compound & symmetry & case & theory & remark & ΔH$_f$ [eV/atom] & lab value \\
\hline
NiAs & P6$_3$/mmc & initial structure: wurtzite & DFT (PBE) & - & -0.03 & formation enthalpy = -72 kJ/mol (hexagonal, 298 K) \\
Co4NiSi10 & R-3m & - & MACE-MPA-0 (machine-learned potential) & - & -0.47 & - \\
rutile GeO$_2$ & P4$_2$/mnm & - & DFT (PBEsol) & - & -1.76 & formation enthalpy = -580.1 kJ/mol (298.15 K) \\
Ti$_2$W$_2$C$_3$N & Fmm2 & - & DFT (PBE) & - & -0.33 & - \\
CaAgNiP$_2$ & I$\bar{4}$m2 & - & BLYP & - & -0.46 & - \\
2H-SiC & - & - & DFT (PBEsol) & - & -0.27 & SiC (phase not stated): formation enthalpy = -15 kcal/mol, or -0.325 eV/atom (298 K) \\
LiCuBi & F$\bar{4}$3m & - & PET-OMat-S (machine-learned potential) & - & -0.01 & - \\
Cs2NaI3 & P-3m1 & - & LAK & - & -1.76 & - \\
ZrSiC$_2$ & P3m1 & - & DFT (PBE) & doubtful: it includes the strain energy of another functional's geometry & -0.06 & - \\
Co$_3$Cu$_5$ & P2/m & - & DFT (LDA) & doubtful: it includes the strain energy of another functional's geometry & 0.19 & - \\
PtCo3GeSi3 & Pm & - & PET-OMat-S (machine-learned potential) & - & -0.49 & - \\
Ru$_2$PtNi & Cmmm & - & DFT (PBE) & - & 0.14 & - \\
Ni3S2 & R32 & - & PET-OMat-S (machine-learned potential) & - & -0.36 & formation enthalpy = -216 kJ/mol, or -0.448 eV per atom (give or take 0.017, at 298 K, by oxide-melt solution calorimetry) \\
HfTi3Si4 & P21/m & - & PET-OMat-S (machine-learned potential) & - & -0.77 & - \\
Ga$_2$AlSb$_3$ & P6$_3$mc & - & PET-OMat-S (machine-learned potential) & - & -0.14 & - \\
SnPb4Se5 & I-4m2 & - & PET-OMAD-S (machine-learned potential) & - & -0.29 & - \\
InSc$_2$AlN$_4$ & P2/m & - & DFT (PBE) & - & -1.06 & - \\
CaSc$_2$TiO$_6$ & Imm2 & - & DFT (PBE) & doubtful: it includes the strain energy of another functional's geometry & -3.21 & - \\
CaCuOS & Pmmm & - & DFT (PBE) & - & -1.19 & - \\
HfSi5C3Ge3 & Pm & - & DFT (PBE) & doubtful: it includes the strain energy of another functional's geometry & 0.23 & - \\
TiNbCo$_6$ & P$\bar{6}$m2 & - & MACE-MPA-0 (machine-learned potential) & - & -0.18 & - \\
ordered AlP$_{0.6}$Sb$_{0.4}$ & R3m & - & PBE+D3(BJ) & doubtful: it includes the strain energy of another functional's geometry & -0.29 & - \\
HfW$_2$MoO$_8$ & P2/m & - & AM05 & - & -2.24 & - \\
β-MgH$_2$ & Pa$\bar{3}$ & - & DFT (r2SCAN) & - & -0.23 & MgH2 (P42/mnm): formation enthalpy = -76.1 kJ/mol \\
YTaO$_4$ & P$\bar{4}$m2 & - & RPBE & doubtful: it includes the strain energy of another functional's geometry & -2.83 & YTaO4 (M' monoclinic, P2/c): formation enthalpy = -2067 kJ/mol, or -3.571 eV/atom (powder, 298 K, oxide melt solution calorimetry with literature oxide enthalpies) \\
SrSc$_2$TiO$_6$ & Imm2 & - & DFT (PBE) & doubtful: it includes the strain energy of another functional's geometry & -3.18 & - \\
TiTaNbAl$_9$ & Fmm2 & - & WC & doubtful: it includes the strain energy of another functional's geometry & -0.39 & - \\
ZnCdCuO$_3$ & P4mm & - & MACE-MPA-0 (machine-learned potential) & doubtful: it includes the strain energy of another functional's geometry & -0.79 & - \\
Cr$_2$MoO$_6$ & Aea2 & - & PBE+U & - & -2.07 & - \\
RuNiSi$_4$ & R$\bar{3}$m & - & DFT (PBE) & - & -0.30 & - \\
Fe7Pt8Ni & Cmmm & - & DFT (PBEsol) & - & -0.19 & - \\
HfPdAl & F$\bar{4}$3m & - & DFT (PBEsol) & - & -0.50 & - \\